Simulation summary

ordered Mg0.25Zn0.75O [Pmm2, #25], -3% equibiaxial strain in (001), other strain components zero; DFT (LDA); calculated band gap 1.3 eV; vs expt.: Mg0.25Zn0.75O (alloy, wurtzite, P63mc): band gap = 3.8 eV (film, 300 K, optical absorption)